First-principles data

r2SCAN+SOC gives Nb5Sb [Cmmm] a V/N of 18.5 A^3/atom.
PBEsol predicts that ordered NiZr0.5Ti0.5 [C2/m] has a V/N of 14.8 A^3/atom.
r2SCAN+D3(BJ) gives AuGaSTe [P3m1] a V/N of 25.5 A^3/atom.
r2SCAN+rVV10 predicts that Mo2Se2Te4Ti [P3m1] has a V/N of 25.2 A^3/atom.
PET-OMAD-S (machine-learned potential) gives Sr2IrRhZn4 [Amm2] a V/N of 20.7 A^3/atom.
r2SCAN gives Ni2CuSn [Fm-3m] (+2% uniaxial strain along [110]) a V/N of 13.0 A^3/atom. As measured, unstrained Ni2CuSn (Fm-3m) has a volume of 13.05 Å³/atom (diffraction).
r2SCAN gives NiGe [P213] a V/N of 12.7 A^3/atom. In experiments on NiGe (Pnma), the volume is 13.40 Å³/atom (diffraction).
r2SCAN predicts that alpha-O7Si2Y2 [P-1] (-1% uniaxial strain along [001]) has a V/N of 11.9 A^3/atom. Measurements on unstrained O7Si2Y2 (P-1) find a volume of 11.89 Å³/atom (diffraction).
PET-OMat-S (machine-learned potential) predicts that AgHg2GaTe4 [I-42m] has a V/N of 34.3 A^3/atom.
PBEsol+D3 gives SnSSe [Ima2] (remark: doubtful: it relaxed to a cell whose proportions differ from the given one's by over 8%) a V/N of 28.8 A^3/atom.
PBEsol predicts that hcp Cu [P63/mmc] (+1.5% biaxial strain in the (0001) plane) has a V/N of 11.6 A^3/atom. Experimentally, unstrained Cu (Fm-3m) has a volume of 11.83 Å³/atom (diffraction).
HSE06 predicts that CaGaZn2 [R-3m] has a V/N of 21.5 A^3/atom.
PBEsol predicts that Co2Pt2Ni [Imm2] has a V/N of 12.5 A^3/atom.
HSE06 predicts that LaPtSbO6 [P312] (-0.8% biaxial strain in the (10-10) plane) has a V/N of 13.7 A^3/atom.
PBEsol gives FeGaPt2 [I4/mmm] (+2% uniaxial strain along [001]) a V/N of 14.0 A^3/atom.
MACE-MPA-0 (machine-learned potential) gives Ge4IrNi4PdSi2 [I4mm] (+2.4% biaxial strain in the (100) plane) a V/N of 14.3 A^3/atom.
CHGNet 0.3.0 (machine-learned potential) gives AlCTa2 MAX phase (at 5 GPa) a V/N of 14.1 A^3/atom.
PET-OMat-S (machine-learned potential) gives Fe3IrN [Pm-3m] a V/N of 11.4 A^3/atom.
HSE06 predicts that Se2TeZn3 [I-4m2] has a V/N of 25.0 A^3/atom.
rVV10 gives C7H5Sb [Pc] (remark: doubtful: the cell isn't fully relaxed) a V/N of 12.9 A^3/atom.
r2SCAN gives Fe2GaSi [P4/mmm] a V/N of 10.9 A^3/atom.
PET-OMat-S (machine-learned potential) predicts that CoPt3 [Pm-3m] (-0.5% uniaxial strain along [001]) has a V/N of 14.6 A^3/atom. When unstrained CoPt3 (Pm-3m) is measured, the volume is 14.06 Å³/atom (diffraction).
CHGNet 0.3.0 (machine-learned potential) predicts that CdSSn [P3m1] (-1.2% biaxial strain in the (0001) plane) has a V/N of 24.2 A^3/atom.
rMS-RPBEl gives LaN2 [Fm-3m] a V/N of 16.6 A^3/atom.
PET-OMat-S (machine-learned potential) predicts that B2FeW [Pnma] has a V/N of 9.2 A^3/atom.
OFR2 predicts that Y3C [R-3m] has a V/N of 25.1 A^3/atom.
PET-MAD-S 1.6 (machine-learned potential) gives RuSiTi [Pnma] (+1% uniaxial strain along [010]) a V/N of 14.4 A^3/atom. When unstrained RuSiTi (Ima2) is measured, the volume is 14.16 Å³/atom (diffraction).
PET-OMAD-S (machine-learned potential) gives InLa2O2 [I4/mmm] (+0.8% biaxial strain in the (001) plane) a V/N of 23.4 A^3/atom.
PET-OMat-S (machine-learned potential) predicts that Ir5Sc4Y [P4/mmm] has a V/N of 17.5 A^3/atom.
HSE06 gives ecandrewsite (O3TiZn) (+0.5% uniaxial strain along [0001]) a V/N of 10.4 A^3/atom.
r2SCAN+D3(BJ) gives CF4 [Cmc21] (at 1 GPa) a V/N of 11.4 A^3/atom. Experiment gives CF4 (C2/c) at ambient pressure a volume of 13.28 Å³/atom (diffraction).
MS-B86bl gives Ag2LiSe4Ta [P-42m] a V/N of 30.8 A^3/atom.